[rev-vdW-DF2] WSSe (space group #44), 2D sheet, 1 layer: conduction band minimum below the vacuum level = 3.70 eV
[r2SCAN] Cs2SnBrCl5(100) slab (space group #107), 11.1 Å film: ionization energy = 7.33 eV
[PBE+D3(BJ)] niobium diselenide (space group #194), neutral Se vacancy defect (Vac_{Se}), 24-atom cell (remark: doubtful): DOS within ~0.4 eV of EF = 0.562 states/eV per atom
[HSE06@PBE] sodium carbide(110) slab (space group #142), 9.6 Å film: computed direct gap Eg,dir = 4.572 eV
[RPBE+D3] β-beryllium oxide(001) slab, 4.0 Å film: computed direct gap Eg,dir = 5.337 eV [lab value: bulk BeO (wurtzite, P63mc): band gap 10.6 eV]
[PET-OMat-S (machine-learned potential)] Sn3Ge3Si2 (space group Fmm2): cell volume per atom = 27.4 A^3/atom
[PBEsol] MgZn3Ge4Te12 (space group #6) (remark: doubtful: the cell and its end members may not have kept one structure): enthalpy of mixing ΔH_mix from the Pm end members MgGeTe3 and ZnGeTe3 = 4.139 meV atom⁻¹
[r²SCAN+D3(BJ)-ATM] 1T-titanium diselenide (space group #164), neutral interstitial Se (Se_{i}), 27-atom cell: DOS within ~0.4 eV of EF = 0.354 states/eV per atom